Simulation summary

crystal & symmetry & measured & theory & result \\
\hline
NaNbTeS & R3m & - & HSE & calculated least direct gap 1.45 eV \\
BaPbGa$_{4}$O$_{8}$ & Imm2, no. 44 & - & HSE & calculated least direct gap 4.95 eV; density 5.96 g/cm³; energy above competing phases 14 meV/atom \\
PbNi(CN)$_{4}$ & P2/c, no. 13 & - & HSE & calculated least direct gap 3.68 eV \\
Li2UF6 & P321 & - & r2SCAN+U & calculated least direct gap 1.92 eV \\
Tl$_{2}$PtBr$_{4}$ & I4/m, no. 87 & - & HSE & calculated least direct gap 2.42 eV \\
HgInAlS4 & I-4 & - & HSE & calculated least direct gap 2.58 eV; density 4.48 g/cm³; energy above competing phases 3 meV/atom \\
K$_{2}$PbO$_{3}$ (potassium plumbate) & Cmc2$_{1}$, no. 36 & - & HSE & calculated least direct gap 2.75 eV; calculated band gap with spin-orbit coupling 2.74 eV \\
LiCdPS4 & I-4 & - & HSE & calculated least direct gap 4.29 eV \\
TlBa$_{2}$PaO$_{6}$ & C2/m, no. 12 & - & HSE & calculated least direct gap 4.12 eV \\
ThGe2O6 & R32 & - & GGA-PBEsol & calculated least direct gap 2.05 eV \\
LiAsSe$_{2}$ & Cc, no. 9 & optical gap 1.06 eV (at an unstated temperature) & HSE & calculated least direct gap 1.35 eV \\
RbGeBrF$_{3}$ & Cm, no. 8 & - & HSE & calculated least direct gap 4.18 eV \\
BaTiO$_{3}$ (barium titanate) & P4bm, no. 100 & BaTiO3 (P4mm): smallest direct gap 3.05 eV (298 K, optical absorption) & HSE & calculated least direct gap 3.58 eV \\
Tl2IBr & P63/mmc & - & HSE & calculated least direct gap 2.48 eV \\
Na$_{2}$PtTe$_{2}$ & Cmc2$_{1}$, no. 36 & - & HSE & calculated least direct gap 2.02 eV \\
Cu$_{3}$NbSe$_{2}$S$_{2}$ & F$\bar{4}$3m, no. 216 & - & HSE & calculated least direct gap 2.57 eV \\
KP2N3F2 & Pmn21 & - & HSE & calculated least direct gap 6.58 eV \\
ordered Hg$_{0.25}$Cd$_{0.75}$Te$_{0.5}$Se$_{0.5}$ & C2/m, no. 12 & - & r²SCAN & calculated least direct gap 1.89 eV \\
TlPt$_{2}$Se$_{3}$ & R$\bar{3}$m, no. 166 & - & HSE & calculated least direct gap 1.49 eV \\
K$_{8}$Li$_{6}$Be$_{6}$GeF$_{30}$ & Pm$\bar{3}$, no. 200 & - & HSE & calculated least direct gap 8.50 eV \\
Cs$_{2}$Sr$_{2}$(CO$_{3}$)$_{3}$ & I2$_{1}$3, no. 199 & - & HSE & calculated least direct gap 6.49 eV \\
LiYNiSn & F$\bar{4}$3m, no. 216 & - & r2SCAN+rVV10 & calculated least direct gap 1.01 eV \\
Li2PtN2 & P-3m1 & - & HSE & calculated least direct gap 2.70 eV \\
Cs$_{2}$GeCl$_{4}$ & Fmm2, no. 42 & - & HSE & calculated least direct gap 2.79 eV \\
K2NiF4-type K$_{2}$MgF$_{4}$ & - & - & HSE & calculated least direct gap 8.88 eV \\
TiSe3 & Pmmn & - & r²SCAN & calculated least direct gap 0.24 eV \\
LaYO$_{2}$Se & I4mm, no. 107 & - & r²SCAN & calculated least direct gap 3.11 eV \\
Cs$_{2}$BiCuBr$_{6}$ & Cm, no. 8 & - & r²SCAN & calculated least direct gap 1.76 eV \\
Na$_{3}$BN$_{2}$ & I4/mmm, no. 139 & - & HSE & calculated least direct gap 2.48 eV \\
NaZn$_{4}$P$_{3}$ & R$\bar{3}$m, no. 166 & - & HSE & calculated least direct gap 1.52 eV \\
Ge$_{3}$Te$_{2}$Se & P3m1, no. 156 & - & HSE & calculated least direct gap 0.83 eV \\
KCaCeSbO$_{6}$ & R3, no. 146 & - & HSE & calculated least direct gap 4.08 eV \\